Within DFT-PBEsol, cubic MoVNb2 [No. 225] is found to have a density of states within about 0.2 eV of the Fermi level of 1.226 states/eV per atom, a mean Fermi velocity of 4.981 10⁵ m/s, a Drude plasma energy (mean over directions) of 8.102 eV and a resistivity times mean free path, ρλ (mean over directions) of 4.652 10⁻¹⁶ Ω m².
Within PET-OMAD-S (machine-learned potential), tetragonal In3BN2P2 [No. 115] (remark: without LO-TO splitting) is found to have a highest zone-center phonon of 641 cm⁻¹.
rhombohedral VNb4ZrN6 [No. 146] was studied in PET-OMat-S (machine-learned potential), where its volume equals 10.8 Å³ per atom.
When unstrained AuAgCl4 (C2/c) is measured, the volume is 24.88 Å³/atom (diffraction). monoclinic AuAgCl4 [No. 15] (-1% biaxial strain in the (001) plane) was studied in r2SCAN+D3(BJ)-ATM+SOC, where its volume equals 24.4 Å³ per atom.